Within PBEsol, β-O2Pt is found to have a density ρ of 11.80 g/cc, a mean nearest-neighbour (NN) spacing of 2.004 Å, a unit-cell edge length a of 4.462 Å, a cell length b of 4.547 Å, a unit-cell edge length c of 3.150 Å and an avg. NN distance at the Pt site (6 neighbors) of 2.010 Å. When it is measured, a = 4.484, b = 4.539, c = 3.136 Å (experimental value quoted from Range et al. 1987, on the paper's own axes). When O2Pt (P-3m1) is measured, the density is 10.2 g/cm³.